First-principles data

Crystal  Space group  System  Functional  Remark  Result  expt.
Cu4ZnNb  F-43m  -  optB86b-vdW  -  density of states within about 0.2 eV of the Fermi energy 0.869 states/eV per atom  -
Ga2AuCu3Ca4  Cm  -1% biaxial strain in the (001) plane  PBEsol  -  calculated energy band gap 0.00 eV  -
Ta2BaK2O7  I4/mmm  at 16 GPa  MACE-MPA-0 (machine-learned potential)  -  softest optical mode frequency at q = 0 (negative if unstable) 71.35 cm^-1  -
Ga2AlLi3O6  C2/m  -  HSE06  -  formation energy from the elements -2.31 eV per atom  -
ordered Cd0.75Zn0.25Se0.75Te0.25  Cm  at 3 GPa  HSE06  -  calculated minimum vertical band gap 1.461 eV  -
Sn2Al3RhY3  P-62m  -  PBEsol  -  formation energy from the elements -0.81 eV per atom  -
Hf2ZrRh  P4/mmm  -  PBEsol  without LO-TO splitting  maximum zone-center phonon frequency (no LO-TO splitting) 189 cm^-1  -
KGeO6I  P312  +2.4% uniaxial strain along [1-100], other dimensions held  HSE06  -  calculated minimum vertical band gap 4.610 eV; energy relative to the unstrained structure 5.374 meV per atom; applied uniaxial stress (σ > 0 for tension) 4.798 GPa  -
ScIn  P4/mmm  -  LDA  -  density of states within about 0.2 eV of the Fermi energy 0.978 states/eV per atom; ⟨v_F⟩ 2.823 10⁵ m/s  -
LiScBaSSe2  Cmcm  -1% biaxial strain in the (100) plane  HISS  -  calculated minimum vertical band gap 2.769 eV; energy relative to the unstrained structure 1.676 meV per atom; mean biaxial stress (tension positive) -1.169 GPa  -
Ga3Co2Ir  P4/mmm  -  HSE06  doubtful  volume 12.8 Å³ per atom  -
Pb2Ge3SeTe4  Imm2  -  r²SCAN  -  hole effective mass m_h* harmonically averaged over directions 0.262 m_0  -
Hf2SrCa2O7  I4/mmm  -  HSE06  -  calculated minimum vertical band gap 5.484 eV  -
Co5NbTi4  P4/mmm  -  r2SCAN+rVV10  -  formation energy from the elements -0.37 eV per atom  -
2H-Si  -  +1.5% biaxial strain in the (0001) plane  CAM-B3LYP  -  calculated energy band gap 3.72 eV  unstrained Si (4-layer polytype, P63/mmc): band gap 1.2 eV (optical transmission)
NiAg4  C2/m  -  SevenNet-0 (machine-learned potential)  -  volume 16.5 Å³ per atom  -